Calculated properties

Calculations on Sr4SSe3 [No. 123] with HSE03 (remark: without LO-TO splitting) yield a maximum zone-center phonon frequency (no LO-TO splitting) of 223 1/cm. With rVV10, we obtain for lead(II) selenide [No. 166] (remark: without LO-TO splitting) a maximum zone-center phonon frequency (no LO-TO splitting) of 169 1/cm. Calculations on wurtzite CdSe [P63mc] (+2% biaxial strain in the (10-10) plane, other dimensions held) with HSE (remark: without LO-TO splitting) yield a maximum zone-center phonon frequency (no LO-TO splitting) of 171 1/cm. Calculations on HfTiHg [P4/nmm] with PET-OMAD-S (machine-learned potential) (remark: without LO-TO splitting) yield a maximum zone-center phonon frequency (no LO-TO splitting) of 240 1/cm. Calculations on BiSc2NaO6 [No. 146] with MACE-MPA-0 (machine-learned potential) (remark: without LO-TO splitting) yield a maximum zone-center phonon frequency (no LO-TO splitting) of 623 1/cm. As measured, unstrained AgInSe2 (I-42d) has a highest zone-centre phonon of 219 cm⁻¹ (single crystal, polarised far-infrared reflectivity at room temperature). Calculations on chalcopyrite silver indium diselenide [No. 122] (uniaxial strain ∥ [110]: -4.5%, transverse dimensions constant) with HSE (remark: without LO-TO splitting) yield a maximum zone-center phonon frequency (no LO-TO splitting) of 222 1/cm. With GGA-PBEsol, we obtain for Ba2TaO4 [I4/mmm] (at 4 GPa) (remark: without LO-TO splitting) a maximum zone-center phonon frequency (no LO-TO splitting) of 594 1/cm. With r²SCAN, we obtain for Pd7V [No. 139] (uniaxial strain ∥ [110]: +2%, transverse dimensions constant) (remark: without LO-TO splitting) a maximum zone-center phonon frequency (no LO-TO splitting) of 221 1/cm.